Relaxed structures from a DFT study of interstitial Cr in Si2CN4 (Aea2)

They can include metastable forms and reference structures, such as a clean host or a free molecule. Learned potentials proposed many of the starting structures, and made any amorphous part.

A periodic cell (C12CrN48Si24, charge +4, net moment 4 μB), relaxed in DD-RSH-CAM with forces of up to 0.18 eV/Å left:
85
Lattice="10.9346 0 0 5.4673 -6.963 -7.2743 5.4673 6.963 -7.2743" pbc="T T T"
C 11.156 -0.061 -14.368
C 16.178 0.064 -14.363
N 13.671 -1.178 -12.297
C 13.591 0.015 -11.968
N 19.387 -1.119 -11.879
C 19.158 0.052 -11.905
N 18.931 1.221 -11.907
N 13.487 1.167 -11.828
Si 7.653 -4.125 -9.732
Si 13.116 -4.034 -9.666
Si 10.378 -2.806 -9.691
Si 15.886 -2.8 -9.692
Si 11.465 2.791 -9.678
Si 16.929 2.795 -9.718
Si 8.708 4.094 -9.683
Si 14.236 4.07 -9.68
N 16.223 -1.178 -9.476
C 16.385 0.003 -9.499
N 16.532 1.184 -9.489
N 10.696 -1.175 -9.435
C 10.929 -0.005 -9.442
N 11.172 1.164 -9.412
N 11.622 -3.756 -8.926
N 17.088 -3.801 -8.94
N 8.896 -3.276 -8.928
N 14.38 -3.184 -8.927
N 7.5 3.126 -8.927
N 12.964 3.253 -8.921
N 10.236 3.776 -8.941
N 15.731 3.782 -8.927
Si 5.981 -4.125 -7.262
Si 11.481 -4.084 -7.251
Si 8.716 -2.87 -7.27
Si 14.202 -2.752 -7.253
Si 7.636 2.654 -7.289
Si 15.955 4.105 -7.253
Si 10.411 4.167 -7.3
Si 13.17 2.879 -7.246
N 5.667 -5.852 -7.072
N 11.134 -5.812 -7.072
N 13.91 -1.105 -7.061
N 5.904 5.675 -7.085
Cr 8.091 5.695 -7.053
N 10.169 5.903 -7.077
N 8.321 -1.248 -7.04
C 8.25 -0.066 -7.029
C 13.692 0.07 -7.046
N 8.191 1.133 -6.964
N 13.475 1.246 -6.995
N 8.793 3.852 -6.58
N 7.501 -3.846 -6.501
N 12.97 -3.714 -6.51
N 10.217 -3.224 -6.496
N 15.691 -3.215 -6.493
N 6.165 3.069 -6.498
N 11.648 3.339 -6.505
N 14.409 3.877 -6.529
Si 11.468 2.864 -4.855
Si 7.646 -4.1 -4.814
Si 13.128 -4.111 -4.841
Si 4.937 -2.809 -4.824
Si 10.407 -2.77 -4.842
Si 5.976 2.773 -4.806
Si 8.711 4.12 -4.814
Si 14.222 4.212 -4.841
C 10.901 0.056 -4.687
N 11.095 1.235 -4.673
N 5.319 -1.191 -4.583
N 10.691 -1.119 -4.641
C 5.502 -0.016 -4.564
N 5.701 1.158 -4.467
N 6.145 -3.791 -4.071
N 11.627 -3.721 -4.084
N 8.896 -3.189 -4.072
N 3.412 -3.142 -4.074
N 7.499 3.21 -4.062
N 12.97 3.247 -4.105
N 4.776 3.774 -4.083
N 10.219 3.817 -4.104
N 2.503 1.104 -2.335
C 2.654 -0.045 -2.187
C 8.23 0.024 -2.16
N 8.475 -1.147 -2.115
N 7.984 1.195 -2.117
N 2.773 -1.239 -1.847

A periodic cell (C12CrN48Si24, net moment 4 μB), relaxed in DD-RSH-CAM with forces of up to 0.18 eV/Å left:
85
Lattice="10.9346 0 0 5.4673 -6.963 -7.2743 5.4673 6.963 -7.2743" pbc="T T T"
C 11.521 0.017 -14.371
C 16.351 0.032 -14.345
N 13.836 -1.155 -12.001
N 19.345 -1.139 -11.897
C 13.673 0.031 -11.861
C 19.148 0.036 -11.919
N 18.927 1.207 -11.88
N 13.511 1.199 -11.743
Si 7.657 -4.133 -9.714
Si 13.139 -4.137 -9.673
Si 10.392 -2.815 -9.685
Si 15.885 -2.831 -9.672
Si 11.465 2.818 -9.678
Si 16.91 2.818 -9.69
Si 8.72 4.131 -9.685
Si 14.204 4.167 -9.675
N 10.707 -1.168 -9.459
N 16.23 -1.187 -9.488
C 10.913 0.006 -9.478
C 16.408 -0.008 -9.504
N 11.118 1.181 -9.451
N 16.583 1.171 -9.487
N 17.106 -3.787 -8.928
N 11.632 -3.743 -8.925
N 8.895 -3.235 -8.924
N 14.369 -3.184 -8.928
N 7.494 3.174 -8.924
N 12.964 3.219 -8.929
N 10.224 3.765 -8.927
N 15.699 3.764 -8.928
Si 11.476 -4.116 -7.259
Si 8.704 -2.873 -7.253
Si 14.218 -2.792 -7.257
Si 7.639 2.738 -7.263
Si 13.147 2.854 -7.26
Si 10.387 4.166 -7.271
Si 15.918 4.21 -7.257
Si 5.95 -4.266 -7.25
N 5.41 -5.832 -7.086
N 13.89 -1.138 -7.054
C 8.219 -0.045 -7.055
C 13.666 0.033 -7.058
Cr 7.649 5.773 -7.052
N 10.534 5.844 -7.053
N 11.176 -5.783 -7.049
N 8.348 -1.226 -7.041
N 8.102 1.146 -7.026
N 13.435 1.204 -7.022
N 5.582 5.73 -7.039
N 7.5 -3.839 -6.497
N 12.963 -3.712 -6.5
N 10.221 -3.216 -6.497
N 15.713 -3.186 -6.506
N 6.139 3.094 -6.508
N 11.625 3.262 -6.506
N 8.826 3.82 -6.528
N 14.376 3.802 -6.515
Si 14.21 4.187 -4.854
Si 7.665 -4.133 -4.819
Si 13.13 -4.123 -4.84
Si 4.937 -2.818 -4.845
Si 10.396 -2.796 -4.836
Si 5.981 2.796 -4.829
Si 11.466 2.848 -4.845
Si 8.718 4.139 -4.808
N 10.742 -1.148 -4.66
C 10.936 0.027 -4.671
N 5.275 -1.182 -4.592
C 5.469 -0.007 -4.587
N 11.132 1.204 -4.649
N 5.659 1.169 -4.527
N 6.16 -3.76 -4.07
N 11.627 -3.737 -4.077
N 3.422 -3.175 -4.075
N 8.889 -3.167 -4.079
N 7.487 3.213 -4.07
N 12.961 3.253 -4.094
N 4.766 3.768 -4.081
N 10.222 3.77 -4.08
N 2.577 1.162 -2.362
C 2.731 -0.004 -2.25
N 8.395 -1.16 -2.163
C 8.213 0.017 -2.195
N 8.007 1.191 -2.205
N 2.888 -1.191 -2.049

A periodic cell (C12CrN48Si24, charge -1, net moment 3 μB), relaxed in DD-RSH-CAM with forces of up to 0.21 eV/Å left:
85
Lattice="10.9346 0 0 5.4673 -6.963 -7.2743 5.4673 6.963 -7.2743" pbc="T T T"
C 16.269 0.023 -14.328
C 13.53 0.056 -12.432
N 13.717 -1.211 -12.169
N 19.349 -1.123 -11.861
C 19.16 0.055 -11.895
N 18.956 1.23 -11.881
N 13.489 1.108 -11.714
Si 7.655 -4.209 -9.7
Si 13.15 -4.132 -9.673
Si 10.393 -2.824 -9.669
Si 15.872 -2.801 -9.697
Si 11.477 2.811 -9.675
Si 16.921 2.826 -9.687
Si 14.215 4.157 -9.69
Si 8.699 4.182 -9.633
N 16.2 -1.158 -9.491
C 16.353 0.022 -9.522
N 16.517 1.202 -9.504
N 10.703 -1.173 -9.428
C 10.915 0.003 -9.435
N 11.105 1.18 -9.381
N 11.64 -3.756 -8.914
N 17.099 -3.736 -8.946
N 8.905 -3.278 -8.925
N 14.367 -3.169 -8.921
N 7.514 3.114 -8.933
N 12.979 3.233 -8.918
N 10.245 3.787 -8.931
N 15.723 3.799 -8.923
C 6.039 -6.927 -7.275
Si 5.96 -4.221 -7.285
Si 11.488 -4.136 -7.251
Si 8.701 -2.925 -7.257
Si 14.219 -2.776 -7.251
Si 7.659 2.706 -7.264
Si 13.198 2.901 -7.252
Si 10.375 4.136 -7.265
Si 15.995 4.235 -7.264
N 5.453 -5.825 -7.181
C 8.165 -0.109 -7.065
N 5.858 5.739 -7.115
N 11.209 -5.83 -7.046
N 8.372 -1.279 -7.041
N 13.895 -1.113 -7.046
C 13.708 0.068 -7.043
N 7.955 1.064 -7.048
N 13.519 1.248 -6.998
N 10.322 5.866 -7.028
Cr 7.966 6.084 -6.957
N 7.482 -3.863 -6.506
N 12.968 -3.706 -6.488
N 10.221 -3.263 -6.494
N 15.707 -3.198 -6.489
N 6.17 3.132 -6.499
N 11.683 3.324 -6.503
N 8.912 3.627 -6.508
N 14.429 3.885 -6.518
Si 11.471 2.862 -4.85
Si 7.677 -4.262 -4.819
Si 13.146 -4.087 -4.816
Si 4.954 -2.823 -4.818
Si 10.378 -2.811 -4.837
Si 5.994 2.805 -4.822
Si 8.696 4.16 -4.848
Si 14.22 4.195 -4.831
N 10.716 -1.149 -4.692
C 10.918 0.028 -4.717
N 11.112 1.206 -4.724
N 5.32 -1.185 -4.594
C 5.472 -0.003 -4.595
N 5.631 1.177 -4.554
N 6.163 -3.789 -4.066
N 11.636 -3.717 -4.071
N 8.884 -3.202 -4.081
N 7.5 3.18 -4.065
N 12.979 3.23 -4.095
N 4.782 3.785 -4.072
N 10.223 3.781 -4.091
N 3.423 -3.127 -4.048
N 2.482 1.101 -2.32
N 8.415 -1.157 -2.183
C 8.227 0.02 -2.194
N 8.025 1.194 -2.167
N 2.763 -1.231 -1.825
C 2.48 -0.001 -1.762

A periodic cell (C12CrN48Si24, charge +1, net moment 5 μB), relaxed in DD-RSH-CAM with forces of up to 0.11 eV/Å left:
85
Lattice="10.9346 0 0 5.4673 -6.963 -7.2743 5.4673 6.963 -7.2743" pbc="T T T"
C 10.914 0.013 -14.354
C 16.383 0.007 -14.337
N 13.806 -1.178 -12.046
N 19.349 -1.141 -11.908
C 13.657 0.009 -11.909
C 19.149 0.034 -11.913
N 18.952 1.209 -11.883
N 13.487 1.18 -11.807
Si 7.669 -4.123 -9.705
Si 13.143 -4.143 -9.675
Si 10.408 -2.809 -9.678
Si 15.876 -2.813 -9.682
Si 11.47 2.815 -9.681
Si 16.927 2.814 -9.692
Si 8.73 4.13 -9.684
Si 14.203 4.162 -9.682
N 16.222 -1.177 -9.479
C 10.93 0.005 -9.466
C 16.402 0.002 -9.498
N 16.578 1.18 -9.479
N 10.722 -1.168 -9.444
N 11.139 1.179 -9.449
N 11.64 -3.754 -8.924
N 17.104 -3.766 -8.925
N 8.907 -3.228 -8.925
N 14.374 -3.194 -8.923
N 7.502 3.183 -8.924
N 12.972 3.215 -8.928
N 10.235 3.764 -8.931
N 15.708 3.765 -8.925
Si 5.981 -4.127 -7.257
Si 11.481 -4.136 -7.258
Si 8.727 -2.86 -7.257
Si 14.205 -2.785 -7.259
Si 7.664 2.749 -7.266
Si 13.149 2.838 -7.262
Si 10.41 4.141 -7.268
Si 15.88 4.131 -7.264
N 5.545 -5.767 -7.062
C 8.188 -0.052 -7.05
C 13.679 0.029 -7.056
N 5.428 5.768 -7.053
Cr 7.804 5.798 -7.116
N 11.188 -5.8 -7.043
N 8.356 -1.229 -7.021
N 13.876 -1.145 -7.049
N 8.017 1.129 -7.035
N 13.482 1.205 -7.02
N 10.593 5.814 -7.042
N 7.502 -3.827 -6.5
N 12.977 -3.733 -6.502
N 10.229 -3.23 -6.498
N 15.713 -3.167 -6.499
N 6.172 3.184 -6.499
N 11.645 3.234 -6.505
N 8.887 3.742 -6.507
N 14.377 3.796 -6.505
Si 7.673 -4.135 -4.815
Si 13.138 -4.119 -4.836
Si 4.944 -2.799 -4.827
Si 10.404 -2.804 -4.84
Si 5.992 2.819 -4.822
Si 11.472 2.832 -4.841
Si 8.734 4.117 -4.819
Si 14.207 4.181 -4.836
C 10.938 0.017 -4.659
N 5.294 -1.169 -4.584
N 10.738 -1.158 -4.649
C 5.471 0.01 -4.612
N 5.643 1.189 -4.589
N 11.14 1.192 -4.628
N 6.166 -3.762 -4.076
N 11.637 -3.736 -4.073
N 3.432 -3.17 -4.075
N 8.901 -3.186 -4.075
N 7.499 3.205 -4.069
N 12.965 3.246 -4.083
N 4.772 3.782 -4.077
N 10.235 3.769 -4.077
N 2.543 1.169 -2.309
N 8.424 -1.163 -2.158
C 2.718 0.001 -2.244
C 8.221 0.012 -2.198
N 8.022 1.186 -2.189
N 2.872 -1.19 -2.074

A periodic cell (C12CrN48Si24, charge -1, net moment 1 μB), relaxed in HSE06:
85
Lattice="10.9346 0 0 5.4673 -6.963 -7.2743 5.4673 6.963 -7.2743" pbc="T T T"
C 11.604 -0.037 -14.353
C 16.302 0.036 -14.315
C 13.525 0.088 -12.532
N 13.666 -1.174 -12.292
C 19.157 0.058 -11.879
N 18.987 1.247 -11.858
N 19.314 -1.133 -11.843
N 13.505 1.143 -11.832
Si 7.656 -4.264 -9.683
Si 13.142 -4.123 -9.695
Si 10.384 -2.829 -9.689
Si 15.873 -2.823 -9.697
Si 11.467 2.811 -9.692
Si 16.912 2.817 -9.71
Si 14.204 4.158 -9.699
Si 8.686 4.206 -9.636
N 16.248 -1.19 -9.458
C 16.371 0.002 -9.499
N 16.502 1.193 -9.485
N 10.734 -1.187 -9.431
C 10.921 -0.001 -9.436
N 11.094 1.186 -9.376
N 17.062 -3.816 -8.963
N 8.882 -3.239 -8.956
N 7.51 3.095 -8.968
N 10.244 3.802 -8.957
N 11.627 -3.774 -8.939
N 14.344 -3.139 -8.944
N 12.973 3.217 -8.935
N 15.718 3.799 -8.943
Si 5.959 -4.277 -7.283
Si 11.482 -4.125 -7.264
Si 8.695 -2.897 -7.285
Si 14.22 -2.777 -7.261
Si 7.638 2.719 -7.295
Si 13.171 2.901 -7.26
Si 10.374 4.168 -7.294
Si 15.969 4.189 -7.266
N 5.516 -5.891 -7.091
N 11.228 -5.802 -7.025
N 8.371 -1.25 -7.034
N 13.901 -1.115 -7.028
C 8.224 -0.066 -7.048
C 13.711 0.072 -7.025
N 8.09 1.127 -7.006
N 13.522 1.26 -6.976
N 5.88 5.654 -7.037
N 10.414 5.859 -7.008
Cr 7.894 5.951 -7.01
N 8.831 3.769 -6.577
N 7.473 -3.819 -6.535
N 12.969 -3.705 -6.505
N 10.219 -3.228 -6.522
N 15.705 -3.219 -6.509
N 6.124 3.038 -6.53
N 11.642 3.297 -6.516
N 14.395 3.901 -6.528
Si 7.665 -4.216 -4.861
Si 10.372 -2.805 -4.857
Si 8.68 4.19 -4.875
Si 13.143 -4.078 -4.828
Si 4.941 -2.829 -4.839
Si 5.985 2.795 -4.834
Si 11.457 2.868 -4.848
Si 14.197 4.186 -4.83
N 10.735 -1.154 -4.667
C 10.9 0.036 -4.69
N 11.049 1.228 -4.689
N 5.351 -1.2 -4.6
C 5.492 -0.011 -4.57
N 5.649 1.176 -4.489
N 6.145 -3.807 -4.089
N 11.614 -3.74 -4.1
N 8.867 -3.176 -4.1
N 3.399 -3.078 -4.064
N 7.5 3.204 -4.094
N 12.973 3.194 -4.094
N 4.777 3.79 -4.097
N 10.207 3.83 -4.119
N 8.394 -1.163 -2.155
C 8.229 0.024 -2.192
N 2.535 1.082 -2.222
N 8.052 1.21 -2.189
N 2.773 -1.243 -1.717
C 2.595 0.031 -1.52

A periodic cell (C12CrN48Si24, charge -3, net moment 3 μB), relaxed in HSE06 with forces of up to 0.22 eV/Å left:
85
Lattice="10.9346 0 0 5.4673 -6.963 -7.2743 5.4673 6.963 -7.2743" pbc="T T T"
C 11.552 -0.025 -14.35
C 15.772 0.167 -14.322
C 13.611 0.102 -12.443
N 13.736 -1.158 -12.079
N 19.335 -1.139 -11.866
C 19.161 0.048 -11.882
N 18.992 1.234 -11.819
N 13.467 1.136 -11.678
Si 7.661 -4.277 -9.716
Si 13.141 -4.128 -9.7
Si 10.397 -2.854 -9.674
Si 15.877 -2.828 -9.694
Si 11.459 2.812 -9.68
Si 16.928 2.826 -9.693
Si 14.209 4.15 -9.697
Si 8.697 4.232 -9.64
C 16.374 0.004 -9.487
N 16.528 1.193 -9.477
N 10.729 -1.2 -9.426
N 16.236 -1.186 -9.433
C 10.916 -0.013 -9.437
N 11.077 1.176 -9.38
N 8.89 -3.269 -8.951
N 7.518 3.12 -8.954
N 10.241 3.785 -8.953
N 11.636 -3.793 -8.931
N 17.09 -3.79 -8.944
N 14.356 -3.17 -8.931
N 12.982 3.2 -8.938
N 15.719 3.794 -8.937
Si 11.446 -4.26 -7.255
Si 5.987 -4.234 -7.266
Si 8.719 -2.919 -7.277
Si 14.198 -2.814 -7.253
Si 7.661 2.741 -7.278
Si 13.166 2.885 -7.259
Si 10.365 4.19 -7.278
Si 15.968 4.225 -7.266
N 11.219 -5.891 -7.066
N 5.557 -5.833 -7.053
C 8.155 -0.096 -7.086
N 7.948 1.082 -7.076
N 5.665 5.742 -7.066
N 8.354 -1.275 -7.05
N 13.864 -1.15 -7.022
C 13.687 0.039 -7.034
N 13.511 1.229 -7.002
N 10.387 5.828 -6.994
Cr 8.41 6.41 -7.038
N 7.501 -3.835 -6.507
N 12.96 -3.756 -6.507
N 10.237 -3.222 -6.519
N 15.709 -3.199 -6.509
N 6.143 3.096 -6.523
N 11.656 3.279 -6.524
N 8.915 3.602 -6.504
N 14.404 3.853 -6.526
Si 10.381 -2.812 -4.86
Si 11.451 2.875 -4.863
Si 8.692 4.22 -4.879
Si 7.675 -4.25 -4.823
Si 13.138 -4.098 -4.831
Si 4.939 -2.829 -4.831
Si 6.002 2.817 -4.836
Si 14.2 4.176 -4.842
N 10.754 -1.161 -4.655
C 10.914 0.031 -4.693
N 11.053 1.222 -4.716
N 5.326 -1.189 -4.61
C 5.479 -0.001 -4.59
N 5.651 1.184 -4.535
N 6.149 -3.79 -4.076
N 11.617 -3.748 -4.088
N 8.875 -3.169 -4.098
N 3.406 -3.112 -4.074
N 7.503 3.202 -4.091
N 12.96 3.229 -4.104
N 4.773 3.782 -4.088
N 10.218 3.807 -4.095
N 2.485 1.053 -2.464
C 8.233 0.014 -2.197
N 8.086 1.202 -2.227
N 8.385 -1.176 -2.148
N 2.815 -1.211 -1.839
C 2.66 0.078 -1.64

A periodic cell (C12CrN48Si24, charge -4, net moment 2 μB), relaxed in HSE06 with forces of up to 0.27 eV/Å left:
85
Lattice="10.9346 0 0 5.4673 -6.963 -7.2743 5.4673 6.963 -7.2743" pbc="T T T"
C 11.719 -0.053 -14.346
C 15.718 0.186 -14.327
C 13.67 0.073 -12.42
N 13.76 -1.154 -11.921
N 19.34 -1.147 -11.866
C 19.165 0.039 -11.889
N 18.986 1.224 -11.82
N 13.505 1.145 -11.69
Si 7.663 -4.272 -9.723
Si 13.139 -4.133 -9.699
Si 10.396 -2.856 -9.675
Si 15.881 -2.843 -9.685
Si 11.454 2.817 -9.68
Si 16.921 2.826 -9.688
Si 14.205 4.141 -9.696
Si 8.695 4.243 -9.642
C 16.387 -0.009 -9.484
N 16.552 1.179 -9.481
N 10.722 -1.197 -9.437
N 16.245 -1.197 -9.421
C 10.909 -0.01 -9.447
N 11.066 1.178 -9.385
N 7.51 3.134 -8.952
N 11.636 -3.787 -8.93
N 17.095 -3.803 -8.944
N 8.889 -3.258 -8.948
N 14.358 -3.185 -8.926
N 12.974 3.197 -8.933
N 10.237 3.789 -8.945
N 15.705 3.777 -8.938
Si 5.993 -4.293 -7.259
Si 11.432 -4.255 -7.252
Si 8.715 -2.901 -7.275
Si 7.648 2.765 -7.273
Si 13.153 2.879 -7.255
Si 10.348 4.22 -7.269
Si 15.97 4.265 -7.265
Si 14.206 -2.835 -7.25
N 11.176 -5.873 -7.058
N 8.365 -1.25 -7.066
C 8.172 -0.07 -7.094
N 7.978 1.11 -7.079
N 5.582 5.765 -7.078
Cr 8.359 6.493 -7.083
N 5.594 -5.871 -7.044
N 13.872 -1.164 -7.024
C 13.673 0.023 -7.041
N 13.472 1.209 -7.014
N 10.384 5.846 -6.986
N 7.502 -3.802 -6.503
N 12.955 -3.761 -6.505
N 10.238 -3.195 -6.518
N 15.713 -3.219 -6.511
N 6.128 3.076 -6.523
N 11.637 3.28 -6.527
N 8.891 3.639 -6.498
N 14.397 3.82 -6.526
Si 10.378 -2.811 -4.852
Si 11.449 2.88 -4.864
Si 8.689 4.238 -4.857
Si 14.205 4.168 -4.856
Si 7.682 -4.261 -4.831
Si 13.136 -4.107 -4.83
Si 4.941 -2.847 -4.84
Si 6 2.809 -4.841
C 10.917 0.032 -4.687
N 11.057 1.222 -4.725
N 5.322 -1.2 -4.622
N 10.755 -1.159 -4.636
C 5.475 -0.012 -4.591
N 5.65 1.173 -4.528
N 6.152 -3.793 -4.074
N 11.615 -3.753 -4.087
N 8.872 -3.163 -4.099
N 3.41 -3.126 -4.076
N 7.503 3.186 -4.092
N 12.955 3.242 -4.108
N 4.771 3.77 -4.085
N 10.218 3.792 -4.086
N 2.518 1.066 -2.517
N 8.357 -1.185 -2.169
C 8.216 0.006 -2.197
N 8.068 1.194 -2.218
N 2.83 -1.194 -1.883
C 2.708 0.102 -1.674

A periodic cell (C12CrN48Si24, charge -1, net moment 1 μB), relaxed in DD-RSH-CAM with forces of up to 0.12 eV/Å left:
85
Lattice="10.9346 0 0 5.4673 -6.963 -7.2743 5.4673 6.963 -7.2743" pbc="T T T"
C 11.436 0.009 -14.37
C 16.295 0.025 -14.338
C 13.594 0.082 -12.372
N 13.706 -1.178 -12.187
N 19.345 -1.128 -11.881
C 19.158 0.05 -11.908
N 18.958 1.226 -11.887
N 13.506 1.156 -11.726
Si 7.669 -4.234 -9.705
Si 13.147 -4.13 -9.681
Si 10.39 -2.825 -9.677
Si 15.886 -2.825 -9.683
Si 11.47 2.814 -9.684
Si 16.922 2.815 -9.69
Si 14.211 4.16 -9.687
Si 8.695 4.189 -9.638
N 10.714 -1.175 -9.451
N 16.229 -1.181 -9.477
C 10.921 0.001 -9.456
C 16.381 0 -9.51
N 16.543 1.181 -9.498
N 11.112 1.178 -9.407
N 11.64 -3.753 -8.92
N 17.095 -3.795 -8.94
N 8.899 -3.262 -8.934
N 14.368 -3.176 -8.925
N 7.508 3.121 -8.935
N 12.972 3.229 -8.925
N 10.238 3.777 -8.937
N 15.715 3.778 -8.924
Si 5.952 -4.239 -7.265
Si 11.484 -4.133 -7.255
Si 8.698 -2.91 -7.268
Si 14.218 -2.777 -7.257
Si 7.651 2.717 -7.268
Si 13.171 2.888 -7.256
Si 10.369 4.145 -7.275
Si 15.962 4.189 -7.256
N 5.407 -5.826 -7.094
N 11.211 -5.817 -7.051
N 13.897 -1.116 -7.053
C 8.184 -0.089 -7.062
C 13.691 0.06 -7.051
N 5.77 5.707 -7.06
N 8.361 -1.263 -7.049
N 8.01 1.091 -7.03
N 13.483 1.237 -7.01
N 10.401 5.855 -7.037
Cr 7.876 6.034 -7.038
N 7.481 -3.846 -6.508
N 12.969 -3.705 -6.493
N 10.218 -3.249 -6.5
N 15.704 -3.193 -6.494
N 6.152 3.092 -6.501
N 11.657 3.304 -6.508
N 8.877 3.69 -6.523
N 14.405 3.853 -6.511
Si 8.695 4.178 -4.851
Si 7.68 -4.212 -4.825
Si 13.144 -4.093 -4.822
Si 4.945 -2.821 -4.825
Si 10.388 -2.8 -4.842
Si 5.994 2.801 -4.817
Si 11.459 2.869 -4.848
Si 14.203 4.185 -4.83
N 10.734 -1.144 -4.689
C 10.919 0.037 -4.706
N 11.088 1.218 -4.708
N 5.306 -1.181 -4.611
C 5.475 -0.003 -4.585
N 5.657 1.174 -4.517
N 6.165 -3.777 -4.073
N 11.631 -3.727 -4.075
N 8.89 -3.179 -4.083
N 3.42 -3.134 -4.053
N 7.497 3.208 -4.07
N 12.958 3.243 -4.087
N 4.771 3.776 -4.079
N 10.213 3.798 -4.088
N 2.537 1.091 -2.407
N 8.42 -1.157 -2.165
C 8.232 0.021 -2.197
N 8.031 1.195 -2.194
N 2.792 -1.227 -1.836
C 2.673 0.046 -1.734

A periodic cell (C12CrN48Si24, charge -3, net moment 3 μB), relaxed in DD-RSH-CAM with forces of up to 0.23 eV/Å left:
85
Lattice="10.9346 0 0 5.4673 -6.963 -7.2743 5.4673 6.963 -7.2743" pbc="T T T"
C 11.458 -0.049 -14.361
C 15.866 0.166 -14.338
C 13.636 0.108 -12.432
N 13.771 -1.15 -12.052
N 19.355 -1.138 -11.895
C 19.158 0.039 -11.908
N 18.965 1.215 -11.851
N 13.468 1.146 -11.683
Si 7.671 -4.262 -9.704
Si 13.139 -4.133 -9.69
Si 10.4 -2.845 -9.667
Si 15.875 -2.835 -9.686
Si 11.456 2.816 -9.675
Si 16.927 2.814 -9.684
Si 14.204 4.148 -9.684
Si 8.696 4.233 -9.627
N 10.714 -1.184 -9.454
N 16.218 -1.186 -9.456
C 10.917 -0.007 -9.463
C 16.384 -0.008 -9.503
N 16.568 1.169 -9.492
N 11.094 1.172 -9.41
N 11.644 -3.771 -8.914
N 17.1 -3.774 -8.931
N 8.904 -3.265 -8.928
N 14.364 -3.195 -8.917
N 7.503 3.14 -8.933
N 12.965 3.221 -8.918
N 10.232 3.768 -8.928
N 15.701 3.753 -8.924
Si 5.994 -4.227 -7.259
Si 8.721 -2.906 -7.261
Si 7.661 2.749 -7.266
Si 13.153 2.869 -7.251
Si 10.365 4.195 -7.264
Si 15.945 4.196 -7.261
Si 11.458 -4.246 -7.245
Si 14.206 -2.819 -7.248
N 11.293 -5.893 -7.074
N 5.56 -5.823 -7.064
N 8.386 -1.251 -7.054
N 13.877 -1.15 -7.052
C 8.172 -0.081 -7.087
C 13.679 0.028 -7.064
N 7.956 1.09 -7.082
N 5.507 5.753 -7.081
Cr 8.357 6.389 -7.052
N 13.481 1.206 -7.037
N 10.378 5.845 -7.022
N 7.495 -3.806 -6.493
N 12.963 -3.741 -6.489
N 10.23 -3.243 -6.502
N 15.708 -3.211 -6.492
N 6.157 3.12 -6.5
N 11.651 3.285 -6.508
N 8.901 3.64 -6.498
N 14.403 3.802 -6.506
Si 8.692 4.232 -4.857
Si 7.68 -4.239 -4.815
Si 13.14 -4.106 -4.818
Si 4.935 -2.829 -4.82
Si 10.387 -2.816 -4.848
Si 6.003 2.817 -4.82
Si 11.454 2.866 -4.849
Si 14.203 4.169 -4.833
N 10.738 -1.156 -4.679
C 10.92 0.025 -4.706
N 11.081 1.206 -4.725
N 5.289 -1.177 -4.63
C 5.471 -0.001 -4.611
N 5.673 1.173 -4.565
N 6.159 -3.763 -4.061
N 11.628 -3.736 -4.069
N 8.888 -3.175 -4.079
N 3.417 -3.145 -4.052
N 7.498 3.216 -4.073
N 12.954 3.246 -4.087
N 4.765 3.76 -4.07
N 10.21 3.776 -4.081
N 2.499 1.069 -2.479
N 8.406 -1.168 -2.178
C 8.229 0.012 -2.218
N 8.054 1.188 -2.247
N 2.839 -1.198 -1.878
C 2.681 0.089 -1.671

A periodic cell (C12CrN48Si24, charge -4, net moment 2 μB), relaxed in DD-RSH-CAM with forces of up to 0.16 eV/Å left:
85
Lattice="10.9346 0 0 5.4673 -6.963 -7.2743 5.4673 6.963 -7.2743" pbc="T T T"
C 11.615 -0.103 -14.35
C 15.853 0.166 -14.341
C 13.678 0.089 -12.408
N 13.805 -1.14 -11.917
N 19.347 -1.148 -11.889
C 19.162 0.03 -11.91
N 18.966 1.206 -11.847
N 13.495 1.155 -11.686
Si 7.669 -4.264 -9.709
Si 13.141 -4.137 -9.689
Si 10.394 -2.846 -9.669
Si 15.887 -2.847 -9.677
Si 11.454 2.821 -9.677
Si 16.922 2.818 -9.678
Si 14.204 4.138 -9.688
Si 8.694 4.247 -9.632
N 10.714 -1.184 -9.462
C 10.912 -0.006 -9.474
C 16.398 -0.015 -9.498
N 16.594 1.161 -9.492
N 16.229 -1.193 -9.444
N 11.08 1.174 -9.42
N 11.644 -3.762 -8.919
N 17.106 -3.788 -8.93
N 8.898 -3.256 -8.928
N 14.373 -3.211 -8.912
N 7.498 3.158 -8.931
N 12.96 3.216 -8.918
N 15.689 3.739 -8.925
N 10.227 3.767 -8.93
Si 5.996 -4.298 -7.253
Si 8.714 -2.89 -7.26
Si 7.655 2.778 -7.259
Si 10.355 4.211 -7.266
Si 15.931 4.248 -7.258
Si 11.45 -4.234 -7.248
Si 14.214 -2.839 -7.244
Si 13.14 2.859 -7.25
N 5.6 -5.863 -7.058
N 11.257 -5.868 -7.064
N 8.398 -1.225 -7.072
N 13.881 -1.165 -7.053
C 8.195 -0.053 -7.096
C 13.664 0.01 -7.069
N 7.995 1.121 -7.083
N 5.355 5.799 -7.091
Cr 8.272 6.452 -7.078
N 13.442 1.184 -7.049
N 10.415 5.848 -7.023
N 7.493 -3.775 -6.487
N 12.954 -3.738 -6.485
N 10.233 -3.22 -6.502
N 15.711 -3.223 -6.496
N 6.148 3.119 -6.507
N 11.632 3.274 -6.509
N 8.888 3.677 -6.49
N 14.388 3.765 -6.499
Si 7.685 -4.25 -4.824
Si 13.143 -4.116 -4.819
Si 4.938 -2.84 -4.831
Si 10.384 -2.817 -4.841
Si 6.004 2.816 -4.835
Si 11.449 2.866 -4.848
Si 8.691 4.249 -4.836
Si 14.199 4.159 -4.843
N 10.748 -1.16 -4.663
C 10.926 0.022 -4.695
N 11.084 1.202 -4.723
N 5.286 -1.182 -4.637
C 5.469 -0.006 -4.616
N 5.673 1.168 -4.57
N 6.163 -3.761 -4.061
N 11.626 -3.747 -4.072
N 3.42 -3.152 -4.056
N 8.886 -3.176 -4.083
N 7.495 3.208 -4.073
N 12.945 3.251 -4.087
N 4.764 3.754 -4.071
N 10.212 3.768 -4.072
N 2.533 1.077 -2.53
N 8.375 -1.178 -2.206
C 8.211 0.002 -2.222
N 8.033 1.18 -2.243
N 2.854 -1.181 -1.899
C 2.72 0.115 -1.692
